compound & symmetry & system & method & remark & result & observed \\
\hline
CsLiH4SO5 & Cm & neutral vacancy on the H sublattice (site 2 of 3), 24-site supercell & r2SCAN & - & net spin moment of the cell 1 μB; largest spin moment on one atom 0.234 μB & - \\
BaPbSSe & R3m & K on the Ba site, 1 out of 7 & PBE & - & lattice constant a 4.474 Å; lattice constant c 21.97 Å; mean distance from the doped site to its 6 nearest neighbours 3.301 Å; change in volume per atom -0.762 % & - \\
MgTiCu2 & P4/mmm & - & PBE & - & formation energy -0.09 eV/atom & - \\
Ni3PdGeSi3 & Pm & - & PET-OMat-S (machine-learned potential) & - & bulk modulus 148 GPa & - \\
Ru3Ag & P4/mmm & - & MACE-MPA-0 (machine-learned potential) & - & volume 14.8 Å³/atom & - \\
Ni2Cu3 & R-3m & (10-11) slab, 6.4-Å-thick slab & PBEsol & - & computed band gap 0.00 eV & - \\
FeRh2Sb & I4/mmm & - & PBE & - & lattice constant a 4.046 Å; lattice constant c 7.379 Å; density 10.54 g/cm³; mean distance to the nearest neighbour 2.738 Å; shortest distance between two atoms 2.738 Å & a = 4.067, c = 7.016 Å \\
karrooite (MgTi2O5) & Cmcm & (001) surface, 15.0 Å film & rigid-ion Morse (force field) & - & surface energy 1.41 J/m2 & - \\
tetragonal GeO2 & - & (001) slab, 5.8-Å-thick slab & HSE06@PBE & - & electron affinity 5.62 eV & - \\
Heusler ZrCu2Al & Fm-3m & (110) surface, 4.4 Å film & PBEsol & - & work function 4.32 eV & - \\
CeB6 & Pm-3m & (111) surface, 7.1 Å film & PBEsol & - & magnetic moment 0.07 μB/atom & - \\
Cu2CdTiS4 & I-42m & neutral Ti self-interstitial, pure-element reservoirs, 32-atom supercell & r2SCAN & doubtful: it includes the strain energy of another functional's geometry & formation energy 0.60 eV & - \\
Cr2Cl3Br3 & R3 & - & LDA & - & hole mass (harmonic mean over directions) 2.603 m_e; largest spin moment on one atom 2.999 μB & - \\
Pt2Si3 & P63/mmc & - & PW91 & - & density of states within about 0.4 eV of the Fermi level 0.296 states/eV per atom & - \\
K2RbTi3P3Br6 & P-62m & - & SevenNet-l3i5 (machine-learned potential) & - & bulk modulus 36 GPa & - \\
Ca6AsNSb2 & Fm-3m & - & WC & - & volume 26.5 Å³/atom & - \\
ThSc3As4 & Pm-3m & La on the Th site, 1 out of 4 & PBEsol & doubtful & substitution energy -0.05 eV & - \\
MgHgZnS3 & P3m1 & (11-20) slab, 7.9-Å-thick slab & PBEsol & - & ionization potential 6.06 eV & - \\
face-centered cubic Ir & - & neutral O at an interstitial site, 27-site supercell & PBE & - & density of states within about 0.4 eV of the Fermi level 0.890 states/eV per atom & - \\
CaAg & Cmcm & neutral vacancy on the Ca sublattice, 24-site supercell & PBEsol & - & density of states within about 0.4 eV of the Fermi level 0.509 states/eV per atom & - \\
AgO4I & I-42m & S substituting for I, 1 in 4 & PBE0 & doubtful & net spin moment of the cell 0.000 μB; largest spin moment on one atom 0.000 μB & - \\
Sc3CoC4 & Immm & - & PET-OMat-S (machine-learned potential) & - & formation energy -0.51 eV/atom & - \\
GeSiN2O & P21 & - & PW91 & doubtful: it includes the strain energy of another functional's geometry & formation energy -1.12 eV/atom & - \\
TeSe5 & P1 & - & PBE0@PBE & doubtful: the k-points may have missed a band edge, or a crossing of bands & computed widest gap near the Fermi level 2.069 eV; computed gap between filled and empty levels 2.069 eV & - \\